Simulation summary

Formula  Space group  System  Theory  Calculated E$_{gap}$ [eV]  expt.
orthorhombic WMoSeTe$_3$  No. 44  -  SCAN  0.65  -
aluminum trichloride  #12  ultrathin sheet, 3 monolayers  HSE06@PBE  6.72  -
trigonal Ga$_2$NP  No. 156  (11$\bar{2}$0)-oriented surface, 3.6 Å thick layer  DFT-PBEsol  2.22  -
tetragonal TlGaTe$_2$  No. 140  -  HSE06@PBE  0.54  band gap = 0.84 eV (thermal gap from electrical transport)
orthorhombic In$_2$BrI  No. 38  -  LDA (VWN)  1.06  -
RbAlO2  Pna21  -  DFT-r2SCAN  4.44  -
antifluorite Li$_2$Se  -  (1 1 1)-oriented surface, 17.4 Å thick layer  RPBE  3.29  -
monoclinic Mg$_2$Si$_2$AsP$_3$  No. 5  -  HSE06@PBE  1.86  -